DFT results

Rb₂Be₃(CN₂)₄ [C2, no. 5] was studied in DFT-r2SCAN, where its cell volume per atom equals 14.5 Å³ per atom.

Within r²SCAN+rVV10, KZn₃Sb₂As [P4/nmm, no. 129] is found to have a cell volume per atom of 25.0 Å³ per atom.

Within DFT-r2SCAN, ordered Cs₀.₇₅K₀.₂₅Pb [P4̄n2, no. 118] is found to have a cell volume per atom of 51.8 Å³ per atom.

Within DFT-r2SCAN, zinc sulfide (ZnS) [Pmn2₁, no. 31] is found to have a cell volume per atom of 20.0 Å³ per atom. When ZnS (P63mc) is measured, the volume is 19.81 Å³/atom (diffraction).

Mg₅CdSn₃ [P3m1, no. 156] was studied in DFT-r2SCAN, where its cell volume per atom equals 25.9 Å³ per atom.

Within DFT-PBE, RhSn4 [R-3m] is found to have a cell volume per atom of 25.2 Å³ per atom.

Within DFT-PBE, Li₃AuS₂ [Ibam, no. 72] is found to have a cell volume per atom of 17.3 Å³ per atom. Measurements on it find a volume of 17.04 Å³/atom (153 K, diffraction).

Within DFT-r2SCAN, YAgOSe [P4/nmm, no. 129] is found to have a cell volume per atom of 18.3 Å³ per atom.

Nb₃ReFe₃ [P6/mmm, no. 191] was studied in DFT-r2SCAN, where its cell volume per atom equals 14.7 Å³ per atom.

SrMn₂H₆ [Imma, no. 74] was studied in DFT-r2SCAN, where its cell volume per atom equals 10.2 Å³ per atom.

Within DFT-r2SCAN, EuRhO₃ [Pnma, no. 62] is found to have a cell volume per atom of 11.9 Å³ per atom. Experiment gives EuRhO3 (Pnma) a volume of 11.71 Å³/atom (294 K, diffraction).

calcium iodide (CaI₂) [P3̄m1, no. 164] was studied in r²SCAN+rVV10, where its cell volume per atom equals 40.2 Å³ per atom.

Hf₅Zn₃ [P6₃/mcm, no. 193] was studied in DFT-r2SCAN, where its cell volume per atom equals 19.4 Å³ per atom.

Within r²SCAN+rVV10, MgBe₂MnTe₄ [I4̄2m, no. 121] is found to have a cell volume per atom of 27.1 Å³ per atom.

iodosyl trifluoride (IOF₃) [Cm, no. 8] was studied in DFT-r2SCAN, where its cell volume per atom equals 16.0 Å³ per atom.

RbKLuYO4 [Pmma] was studied in DFT-r2SCAN, where its cell volume per atom equals 16.1 Å³ per atom.

Within r²SCAN+U, Cr₇O₁₂ [R3c, no. 161] is found to have a cell volume per atom of 9.9 Å³ per atom.

gallium selenide (GaSe) [Fm3̄m, no. 225] was studied in DFT-PBE, where its cell volume per atom equals 21.2 Å³ per atom. Experiment gives GaSe (P63/mmc) a volume of 24.13 Å³/atom (diffraction).

Within r²SCAN+rVV10, Ca₂SnBr₆ [P3̄m1, no. 164] is found to have a cell volume per atom of 32.7 Å³ per atom.

Within DFT-r2SCAN, Sr₂Cu₃ [R3̄m, no. 166] is found to have a cell volume per atom of 31.0 Å³ per atom.

P2OSF4 [P21/m] was studied in r²SCAN+D4, where its cell volume per atom equals 17.9 Å³ per atom.

Within DFT-r2SCAN, KUN₂ [R3̄m, no. 166] is found to have a cell volume per atom of 17.3 Å³ per atom.

MgFeMo2O8 [C2/m] was studied in r²SCAN+U, where its cell volume per atom equals 12.7 Å³ per atom.

Within DFT-HSE06, Cs₂LiScF₆ [Fm3̄m, no. 225] is found to have a cell volume per atom of 16.6 Å³ per atom.